formula & space group & method & formation energy per atom [eV atom⁻¹] & measured \\
\hline
rhombohedral O3Sc2 & R3m, no. 160 & r2SCAN & -3.72 & O3Sc2 (Ia-3): formation enthalpy = -1908 kJ/mol (298 K, Kubaschewski thermochemical tables) \\